Q: What does MACE-MPA-0+D3(BJ) (machine-learned potential) give for TiNBr in R-3m?
A: The compression modulus is 51 GPa.

Task: estimate the PET-OMAD-S (machine-learned potential) result for Pd<sub>8</sub>PtLa<sub>3</sub> in R-3m, rhombohedral.
Answer: compression modulus 127 GPa

Task: estimate the SevenNet-0 (machine-learned potential) result for KSbSe<sub>2</sub> in P4/mbm, tetragonal.
Answer: compression modulus 15 GPa

Task: estimate the EAM (force field) result for Cu<sub>6</sub>AgCo in P2/m, monoclinic.
Answer: compression modulus 123 GPa

Task: estimate the HISS result for Mg<sub>4</sub>Rb<sub>2</sub>Cs<sub>2</sub>Sb<sub>3</sub>As in I4mm, tetragonal (cell parameters taken from Cs<sub>2</sub>K<sub>2</sub>Mg<sub>4</sub>Sb<sub>3</sub>As).
Answer: compression modulus 23 GPa

Task: estimate the DFT (PBEsol) result for CrMn<sub>2</sub>Si in I4/mmm, tetragonal (remark: doubtful).
Answer: compression modulus 217 GPa

Task: estimate the PET-MAD-S 1.6 (machine-learned potential) result for HfFr<sub>2</sub>Cl<sub>6</sub> in P-3m1, trigonal.
Answer: compression modulus 14 GPa

Q: What does GFN1-xTB (tight binding) give for B<sub>4</sub>NP<sub>2</sub>As in P3m1, trigonal?
A: The compression modulus is 190 GPa.

Task: estimate the SevenNet-0 (machine-learned potential) result for Cr<sub>3</sub>Te<sub>4</sub> in R-3, rhombohedral.
Answer: compression modulus 20 GPa
When Cr3Te4 (C2/m) is measured, the bulk modulus is 43 GPa (powder, synchrotron XRD in diamond anvil cell to 30 GPa).

Q: What does PET-MAD-S 1.6 (machine-learned potential) give for PbPdF<sub>6</sub> in R-3m, rhombohedral?
A: The compression modulus is 66 GPa.

Q: What does MACE-MPA-0 (machine-learned potential) give for RuTa<sub>5</sub>Ge<sub>2</sub> in P-4m2, tetragonal?
A: The compression modulus is 244 GPa.

Q: What does PET-OMAD-S (machine-learned potential) give for CdHf<sub>4</sub>C<sub>3</sub> in P6<sub>3</sub>/mmc, hexagonal?
A: The compression modulus is 143 GPa.

Q: What does DFT-LDA give for TaLiO<sub>2</sub> in P6<sub>3</sub>/mmc, hexagonal?
A: The compression modulus is 184 GPa.

Q: What does DFT-LDA give for ZnAt<sub>2</sub> in I-42d, tetragonal (remark: doubtful: it relaxed to a cell whose proportions differ from the given one's by over 8%)?
A: The compression modulus is 15 GPa.

Q: What does DFT (PBEsol) give for ScZr4TiSi4 in P4/m?
A: The compression modulus is 136 GPa.

Task: estimate the MACE-MPA-0 (machine-learned potential) result for Hf6MoCu in Pmmm.
Answer: compression modulus 120 GPa

Task: estimate the rev-vdW-DF2 result for AuS<sub>2</sub>Cl in C222<sub>1</sub>, orthorhombic (cell parameters taken from AuS<sub>2</sub>Br).
Answer: compression modulus 12 GPa

Q: What does PET-OMat-S (machine-learned potential) give for Ru<sub>2</sub>La<sub>3</sub>Ge<sub>3</sub> in C2/m, monoclinic?
A: The compression modulus is 68 GPa.

Task: estimate the WC result for Li3CuCl4 in R3m.
Answer: compression modulus 33 GPa

Q: What does MACE-MPA-0 (machine-learned potential) give for Au<sub>2</sub>Se in P-3m1, trigonal?
A: The compression modulus is 93 GPa.

Q: What does MACE-MPA-0 (machine-learned potential) give for SnIn<sub>3</sub>Pd<sub>2</sub>Cu<sub>2</sub> in Pmm2, orthorhombic?
A: The compression modulus is 73 GPa.

Task: estimate the r2SCAN meta-GGA result for Ti5Co in Cmmm.
Answer: compression modulus 132 GPa

Task: estimate the r2SCAN meta-GGA result for Ti<sub>4</sub>CaBa<sub>3</sub>O<sub>10</sub> in I4/mmm, tetragonal (cell parameters taken from Ba<sub>3</sub>EuTi<sub>4</sub>O<sub>10</sub>) (remark: doubtful: the cells may be in different spin or electronic states, so their differences needn't come from the stated change).
Answer: compression modulus 129 GPa

Task: estimate the r2SCAN meta-GGA result for NiRu<sub>5</sub>W<sub>2</sub> in Amm2, orthorhombic.
Answer: compression modulus 324 GPa

Q: What does SevenNet-0 (machine-learned potential) give for VMn3Se6 in R-3?
A: The compression modulus is 45 GPa.

Task: estimate the DFT (PBEsol) result for CeCs<sub>2</sub>I<sub>6</sub> in Fm-3m, cubic.
Answer: compression modulus 11 GPa

Task: estimate the MACE-MPA-0 (machine-learned potential) result for Fe<sub>4</sub>TiHf in P-3m1, trigonal.
Answer: compression modulus 155 GPa

Task: estimate the MACE-MPA-0 (machine-learned potential) result for Cd<sub>3</sub>Mg<sub>3</sub>Se<sub>2</sub>Te<sub>4</sub> in P3m1, trigonal.
Answer: compression modulus 36 GPa

Task: estimate the MACE-MPA-0 (machine-learned potential) result for Nb3WFe2 in P4/mmm.
Answer: compression modulus 210 GPa

Q: What does MEAM (force field) give for FeCr<sub>2</sub> in Fmmm, orthorhombic?
A: The compression modulus is 187 GPa.

Q: What does EAM (force field) give for PtPd<sub>7</sub>Mo in Imm2, orthorhombic?
A: The compression modulus is 175 GPa.

Task: estimate the vdW-DF-C09 result for MnNi3S4 in P-43m.
Answer: compression modulus 74 GPa